Within r2SCAN+U, LiSr8Cu3(AsO4)7(ClO4) in P1 is found to have a cell volume per atom of 15.5 Å3/atom. LiMgCd2BeInS6 in P2/m was studied in r2SCAN+rVV10, where its cell volume per atom equals 22.1 Å3/atom. Within r2SCAN, ordered Sc0.25Al0.75N in Cmmm is found to have a cell volume per atom of 9.1 Å3/atom. Hf2ZrPbB5 in Cmcm was studied in r2SCAN, where its cell volume per atom equals 12.9 Å3/atom. Within r2SCAN, Nb2Si in P6222 is found to have a cell volume per atom of 16.3 Å3/atom. Within r2SCAN, Ru2TaO6 in Cmmm is found to have a cell volume per atom of 11.0 Å3/atom. Within HSE06, Li6O2Te in Fm-3m is found to have a cell volume per atom of 14.0 Å3/atom. Within r2SCAN+rVV10, Ag10Te in Cmcm is found to have a cell volume per atom of 18.2 Å3/atom. Zn4Mn3Fe4O16 in Cm was studied in r2SCAN+U, where its cell volume per atom equals 10.6 Å3/atom. Within r2SCAN, Sc6Al4B9 in P-3m1 is found to have a cell volume per atom of 12.3 Å3/atom. When CaNiN (P42/mmc) is measured, the volume is 14.98 Å³/atom (diffraction). CaNiN (calcium nickel nitride) in P42/mmc was studied in OFR2, where its cell volume per atom equals 14.4 Å3/atom. Within r2SCAN, Hg3Nb13N12 in P-6m2 is found to have a cell volume per atom of 12.2 Å3/atom.